| crystal | space group | case | functional | remark | result | measured |
|---|---|---|---|---|---|---|
| ordered Sr$_{0.25}$Ca$_{0.75}$F$_2$ | Pm-3m | - | GW (G0W0@r2SCAN) | - | calculated band gap E$_g$ 10.6 eV | - |
| SnTeSe4 | C2/m | - | rVV10 | - | atomic volume 28 Å³/atom | - |
| BaSi2 | P4332 | +2% biaxial strain in the (111) plane, other dimensions held | PBEsol | without LO-TO splitting | maximum zone-center phonon frequency (no LO-TO splitting) 350 cm⁻¹ | BaSi2 (orthorhombic, Pnma): highest zone-centre phonon 486 cm⁻¹ (film, Raman microscopy) |
| MgCd$_2$Se$_3$ | P-3m1 | - | HSE06 | - | calculated band gap E$_g$ 1.0 eV | - |
| SrIrCoB2 | I-4m2 | - | HSE06 | - | ΔE$_f$ -0.4 eV/atom | - |
| Pb5Se3Te2 | Immm | at 4 GPa | LDA | without LO-TO splitting | maximum zone-center phonon frequency (no LO-TO splitting) 153 cm⁻¹ | - |
| AcScF6 | R-3m | at 8 GPa | r2SCAN | - | cell parameter a 7.061 Å; unit-cell parameter c 7.117 Å; theoretical density 6.257 g/cc; mean nearest-neighbor separation 2.050 Å; ⟨d⟩ from the Sc site to its 6 NNs 1.976 Å | - |
| Mg$_3$Mn$_3$Se$_4$Te$_2$ | P3m1 | - | r2SCAN | not the ground state | maximum local spin moment 4.541 μB | - |